crystal  space group  system  method  remark  result  experimental value
monoclinic SnHfSe₄  C2/m  free-standing 2D crystal, thickness of 2 layers  HSE06@PBE  -  computed band gap E_g 1.2 eV  -
trigonal PdTeSe  P3m1  phosphorus atom occupying a selenium lattice site, 1 out of 9  GGA-PBE  -  ΔE_sub 0.6 eV  -
orthorhombic ordered Cd₀.₂₅Mg₀.₅Zn₀.₂₅O  Amm2  -  GGA-PBEsol  doubtful  hole effective mass (harmonic mean over directions) 2.488 m₀  -
trigonal NbHf₂CN₂  P3m1  neutral vacancy on the carbon sublattice, supercell of 24 atoms  r²SCAN  -  average nearest-neighbor outward relaxation at the defect site 0.052 Å; largest displacement of a host atom 0.070 Å  -
GaN  -  neutral nitrogen self-interstitial, 36-atom simulation cell, Ga-rich chemical potentials  PET-OMat-S+D3(BJ) (machine-learned potential)  -  formation enthalpy 5.6 eV  -
hexagonal Hg₆ScZr  P-6m2  -  vdW-DF  -  density of states within about 0.4 eV of the Fermi energy 0.541 states/eV per atom  -
(001)-oriented rock salt PbTe surface  -  slab thickness = 16.1 Å  LDA  doubtful: it includes the strain energy of another functional's geometry  surface energy per unit area 0.3 J/m2  -
BaCd2P2  P-3m1  -  GGA-PBE  -  computed smallest valence-to-conduction band gap at the same k-point 0.757 eV  band gap = 1.46 eV (powder, photoluminescence)
monoclinic ordered Bi₂Se₀.₅Te₂.₅  Pm  -  PBE+D3(BJ)  -  volume per atom 33 Å³/atom  -
(110)-oriented B2 AlCo surface  Pm-3m  slab thickness = 7.9 Å  GGA-PBE  -  density of states within about 0.2 eV of the Fermi energy 0.650 states/eV per atom  -
(11-20)-oriented rhombohedral ordered PbS₀.₆Te₀.₄ surface  R-3m  slab thickness = 8.6 Å  GGA-PBEsol  -  ionization potential (IP) 4.7 eV  -
Ruddlesden–Popper Zr₂Ba₃O₇  -  neutral vacancy on the oxygen sublattice (site 2 of 3), supercell of 24 atoms  LDA  doubtful  total magnetization of the cell 0.121 μ_B; highest spin moment of any atom 0.028 μ_B  -
NaCl-type LuS  -  -  r²SCAN  -  bulk modulus B_0 111 GPa  -
zinc-blende InSb  F-43m  (110) surface, 11.7 Å film  GGA-PBE  -  ionization potential (IP) 4.5 eV  ionisation energy = 4.84 eV (single crystal, (110) face, 1x1 surface)
(010)-oriented orthorhombic Al₆NiCoRu₄ surface  Cmmm  slab thickness = 18.5 Å  r²SCAN  -  net magnetic moment μ 0.1 μB/atom  -
WMoSe2Te2  Pm  sheet, 1 layer  optB88-vdW  doubtful: it includes the strain energy of another functional's geometry  E_form -0.3 eV/atom  -